At the PBEsol level, AgGa2Ge5 (Fmmm) shows a cell volume per atom of 18.1 A^3/atom. At the HSE06 level, Sc2YAl2N5 (R3m) (remark: without LO-TO splitting) shows a highest-frequency Γ mode without LO–TO splitting of 737 cm-1. According to HSE12s, BCdPt<sub>2</sub> (P-3m1) has a cell volume per atom of 14.6 A^3/atom. At the r2SCAN+rVV10 level, CuMg<sub>2</sub>O<sub>4</sub>Zn (Pmm2) shows a lowest optical-branch frequency at the BZ center (negative for an imaginary mode) of -33.24 cm-1. At the PBEsol level, CsNaSe (P-6m2) shows an isotropically averaged refractive index n(λ → ∞) of 2.040. At the optB86b-vdW level, As<sub>2</sub>CoLaNi (I-4m2) (-1% uniaxial deformation along [001]) shows a mean density of states in a window of roughly ±0.2 eV centred on E<sub>F</sub> of 0.904 states/eV per atom, a spin polarisation near the Fermi level of -39.29 %, a highest spin magnetic moment among all atomic sites of 0.452 Bohr magnetons, an energy difference ΔE with respect to the unstrained lattice of 0.230 meV atom⁻¹ and an axial stress under uniaxial loading (tensile positive) of -0.626 GPa. At the LAK level, O<sub>8</sub>Pb<sub>2</sub>SiSn (C2/m) (remark: doubtful: it includes the strain energy of another functional's geometry) shows an E<sub>f</sub> of -1.63 eV per atom. According to LDA, Ni<sub>2</sub>P (Fm-3m) has a mean density of states in a window of roughly ±0.2 eV centred on E<sub>F</sub> of 0.766 states/eV per atom and an average Fermi velocity of 4.741 10⁵ m/s. As measured, GeP2Zn (I-42d) has a smallest direct gap of 2.39 eV (300 K, reflectance spectra). According to HLE17, chalcopyrite GeP<sub>2</sub>Zn (I-42d) has a calculated smallest direct gap of 1.728 eV. As measured, Ge3PtSr (I4mm) has a band gap of 0 eV (BaNiSn3 type, a metal, no gap). At the r2SCAN-L level, Ge<sub>3</sub>PtSr (I4mm) shows a calculated band gap of 0.00 eV. At the HSE06 level, BCl<sub>2</sub>O<sub>3</sub>RbZn<sub>2</sub> (R32) shows a cell volume per atom of 22.1 A^3/atom. According to MACE-MPA-0 (machine-learned potential), BaCu<sub>2</sub>Rh (R-3m) (remark: without LO-TO splitting) has a highest-frequency Γ mode without LO–TO splitting of 193 cm-1. According to HSE06, As<sub>4</sub>BGaIn<sub>2</sub> (P3m1) has a lowest optical-branch frequency at the BZ center (negative for an imaginary mode) of 37.43 cm-1. At the TM level, ZrPt2S5Se (P3m1) shows an electron band mass of 0.50 m0. At the PET-OMat-S (machine-learned potential) level, RuSn (P6<sub>3</sub>/mmc) shows a cell volume per atom of 20.0 A^3/atom. At the r²SCAN level, AlBe<sub>2</sub>CuTe<sub>4</sub> (I-42m) (at a pressure of 3 GPa) shows a relative volume change of -4.577 %. At the r²SCAN level, WO3 (P4/nmm) (+3% shear strain between [001] and [110]) shows an energy difference ΔE with respect to the unstrained lattice of 2.378 meV atom⁻¹ and a shear stress σ<sub>s</sub> of 1.823 GPa. According to HSEsol, CrB-type ScSi (Cmcm) has a lowest optical-branch frequency at the BZ center (negative for an imaginary mode) of 196.5 cm-1. According to MACE-MPA-0 (machine-learned potential), Al<sub>2</sub>IrPt (Pmmm) has a cell volume per atom of 14.2 A^3/atom. According to mBEEF, TiSiC2 (Pmn21) (remark: doubtful: it includes the strain energy of another functional's geometry) has an E<sub>f</sub> of -0.21 eV per atom. At the PBEsol level, ScAl2BN4 (Pm) shows a calculated band gap of 3.07 eV. According to HSE06, CuRh (P4mm) (with the lattice vectors of PtCu) has a calculated band gap of 0.00 eV. According to r²SCAN, FK<sub>2</sub>O<sub>3</sub>Sb (I4mm) has a static k value of 8.5. At the r²SCAN level, ordered Co<sub>2</sub>Si<sub>0.5</sub>Ge<sub>0.5</sub> (Imma) (remark: without LO-TO splitting) shows a highest-frequency Γ mode without LO–TO splitting of 419 cm-1. According to MS1, RbRhTe<sub>2</sub> (R3m) has a cell volume per atom of 29.6 A^3/atom. At the LDA level, GaI<sub>4</sub>Li<sub>3</sub> (I4/mmm) shows a cell volume per atom of 26.8 A^3/atom. At the PBEsol level, CdNi<sub>2</sub>Zr (P4/mmm) shows an electron-phonon resistivity at 300 K of 29.1 uOhm cm. At the SCAN+rVV10 level, Sc<sub>2</sub>Se<sub>7</sub>Si<sub>2</sub> (C2/m) shows an electron band mass of 0.32 m0. At the HSE06 level, CaO<sub>8</sub>TeZr<sub>2</sub> (Cmmm) ((001) plane strained biaxially by +3%) shows a calculated band gap of 3.66 eV. At the HSE06+D3 level, H2AlBr5 (P1) shows a calculated smallest direct gap of 5.641 eV. As measured, unstrained BiBrS (Pnma) has a volume of 26.00 Å³/atom (diffraction). According to r2SCAN+D3(BJ), BiBrS (P2<sub>1</sub>/m) ((100) plane strained biaxially by +0.8%) has a cell volume per atom of 30.5 A^3/atom. According to r²SCAN, GaIn<sub>5</sub>P<sub>4</sub>Sb<sub>2</sub> (C222) (remark: without LO-TO splitting) has a highest-frequency Γ mode without LO–TO splitting of 328 cm-1.